AlZn₂Ni₃ (No. 123) was studied in PBE, where its unit cell dimension a equals 2.782 angstrom and its unit cell dimension c equals 9.404 angstrom.
Within r2SCAN, B substituting for Si in willemite-II Si3N4 (I-43d) (1 in 12) is found to have a unit cell dimension a of 6.389 angstrom, an average distance from the dopant site to its 4 nearest neighbors of 1.611 angstrom and a ΔV_atom/V_atom of -2.440 %.
Si substituting for Al (next to 4 Cu and 4 Ir) in IrCoCuAl3 (P4mm) (1 in 12) was studied in r2SCAN, where its unit cell dimension a equals 2.924 angstrom, its unit cell dimension c equals 8.789 angstrom, its average distance from the dopant site to its 8 nearest neighbors equals 2.514 angstrom and its ΔV_atom/V_atom equals -0.583 %.
Within PBE, Cu at the Ni position (CuNi) (next to 2 Ni, 2 Pt and 6 Si) in NiPtSi₂ (No. 26) (12.5% Cu) is found to have a unit cell dimension a of 3.509 angstrom, a b of 11.70 angstrom, a unit cell dimension c of 5.429 angstrom, an average distance from the dopant site to its 10 nearest neighbors of 2.591 angstrom and a ΔV_atom/V_atom of 0.649 %.
Zn at the Cd position (ZnCd) (next to 1 S and 3 Se) in Cd₂SSe (No. 156) (1 in 16) was studied in PBEsol, where its unit cell dimension a equals 4.198 angstrom, its unit cell dimension c equals 13.69 angstrom, its average distance from the dopant site to its 4 nearest neighbors equals 2.429 angstrom and its ΔV_atom/V_atom equals -1.443 %.
Sr at the K position (SrK) in rhombohedral perovskite NbKO₃ (25% Sr) was studied in PBE, where its unit cell dimension a equals 5.704 angstrom, its unit cell dimension c equals 6.986 angstrom, its average distance from the dopant site to its 12 nearest neighbors equals 2.811 angstrom and its ΔV_atom/V_atom equals -2.108 %.
Within r2SCAN, Al5P2As3 (I-4m2) is found to have a unit cell dimension a of 3.956 angstrom, a unit cell dimension c of 27.95 angstrom, a mass per unit volume of 3.200 g/cm3, a mean distance to the closest neighbouring atom of 2.417 angstrom and a minimum nearest-neighbour distance of 2.388 angstrom.
Within r2SCAN, AlInSc₃N₅ (No. 44) is found to have a unit cell dimension a of 3.140 angstrom, a b of 4.501 angstrom, a unit cell dimension c of 15.76 angstrom, a mass per unit volume of 5.172 g/cm3, a mean distance to the closest neighbouring atom of 2.182 angstrom and a mean Sc–neighbor distance (6 nearest neighbors) of 2.236 angstrom.
Te at the Bi position (TeBi) in BiCdCaF (No. 129) (1 in 8) was studied in r2SCAN, where its unit cell dimension a equals 4.347 angstrom, its unit cell dimension c equals 9.718 angstrom, its average distance from the dopant site to its 4 nearest neighbors equals 3.301 angstrom and its ΔV_atom/V_atom equals 0.825 %.
Within PBE, S substituting for Br in La3GaBr3 (Pm-3m) (1 in 12) is found to have a unit cell dimension a of 6.128 angstrom, an average distance from the dopant site to its 4 nearest neighbors of 2.895 angstrom and a ΔV_atom/V_atom of -0.725 %.
In3GaSe2S2 (P3m1) (under -3% of biaxial strain in the (0001) plane) was studied in PBE+D3(BJ), where its unit cell dimension a equals 3.770 angstrom and its unit cell dimension c equals 16.54 angstrom.
Within PBEsol, LaSi₂TaO₈ (No. 119) is found to have a unit cell dimension a of 6.882 angstrom, a unit cell dimension c of 5.998 angstrom, a mass per unit volume of 5.892 g/cm3, a mean distance to the closest neighbouring atom of 1.751 angstrom and a mean Si–neighbor distance (4 nearest neighbors) of 1.655 angstrom.
Ga₃InSb₄ (No. 25) was studied in PBE, where its unit cell dimension a equals 4.468 angstrom, its b equals 8.962 angstrom, its unit cell dimension c equals 6.308 angstrom, its mass per unit volume equals 5.332 g/cm3, its mean distance to the closest neighbouring atom equals 2.713 angstrom and its mean Ga–neighbor distance (4 nearest neighbors) equals 2.705 angstrom.
Within PBEsol, Sc at the Hf position (ScHf) in rock-salt HfC (No. 225) (1 in 16) is found to have a unit cell dimension a of 4.618 angstrom, an average distance from the dopant site to its 6 nearest neighbors of 2.324 angstrom and a ΔV_atom/V_atom of -0.049 %.
Ga at the Cd position (GaCd) (site 2 of 4) in Cd₄SSe₃ (No. 160) (1 in 16) was studied in PBEsol, where its unit cell dimension a equals 4.259 angstrom, its unit cell dimension c equals 41.65 angstrom, its average distance from the dopant site to its 4 nearest neighbors equals 2.438 angstrom and its ΔV_atom/V_atom equals -0.328 %.
Within PBEsol, Heusler SnFe₂Ti is found to have a unit cell dimension a of 5.959 angstrom, a mass per unit volume of 8.737 g/cm3, a mean distance to the closest neighbouring atom of 2.580 angstrom and a minimum nearest-neighbour distance of 2.580 angstrom. Experimentally, it has a = 6.068 Å (diffraction).
Within PBE, TaNbP2 (Imm2) is found to have a unit cell dimension a of 3.332 angstrom, a b of 3.348 angstrom and a unit cell dimension c of 11.44 angstrom.
Within PBEsol, Nb₂SrBa₃O₉ (No. 164) is found to have a unit cell dimension a of 5.928 angstrom and a unit cell dimension c of 7.648 angstrom.
Within PBEsol, Bi at the Ge position (BiGe) in Ca₄SiGe (No. 123) (1 in 4) is found to have a unit cell dimension a of 5.055 angstrom, a unit cell dimension c of 7.155 angstrom, an average distance from the dopant site to its 8 nearest neighbors of 3.249 angstrom and a ΔV_atom/V_atom of 1.614 %.
Within PBE, MnRbBr₃ (No. 194) is found to have a unit cell dimension a of 7.634 angstrom, a unit cell dimension c of 6.554 angstrom, a mass per unit volume of 3.817 g/cm3, a mean distance to the closest neighbouring atom of 2.920 angstrom and a minimum nearest-neighbour distance of 2.696 angstrom. As measured, it has a = 7.462, c = 6.543 Å (diffraction) and a density of 4 g/cm³ (CsNiCl3 type, X-ray diffraction).
NiMnP (No. 62) was studied in PBE, where its unit cell dimension a equals 5.869 angstrom, its b equals 3.439 angstrom, its unit cell dimension c equals 6.760 angstrom, its mass per unit volume equals 7.040 g/cm3, its mean distance to the closest neighbouring atom equals 2.241 angstrom and its minimum nearest-neighbour distance equals 2.182 angstrom.
AlAg (No. 166) was studied in PBEsol, where its unit cell dimension a equals 2.915 angstrom, its unit cell dimension c equals 13.20 angstrom, its mass per unit volume equals 6.919 g/cm3, its mean distance to the closest neighbouring atom equals 2.769 angstrom and its minimum nearest-neighbour distance equals 2.769 angstrom.
WTe₂ (No. 31) was studied in PBE+D3(BJ), where its unit cell dimension a equals 3.488 angstrom, its b equals 6.267 angstrom, its unit cell dimension c equals 13.57 angstrom, its mass per unit volume equals 9.829 g/cm3, its mean distance to the closest neighbouring atom equals 2.747 angstrom and its average layer spacing d_avg equals 6.786 angstrom. As measured, it has a = 6.282, c = 14.07 Å (Td orthorhombic, 300 K, powder XRD, on the paper's own axes) and a density of 9.43 g/cm³ (orthorhombic, 298 K).
Al₂SeS (No. 186) was studied in PBE+D3(BJ), where its unit cell dimension a equals 3.638 angstrom, its unit cell dimension c equals 16.01 angstrom, its mass per unit volume equals 2.985 g/cm3, its mean distance to the closest neighbouring atom equals 2.384 angstrom and its average layer spacing d_avg equals 8.005 angstrom.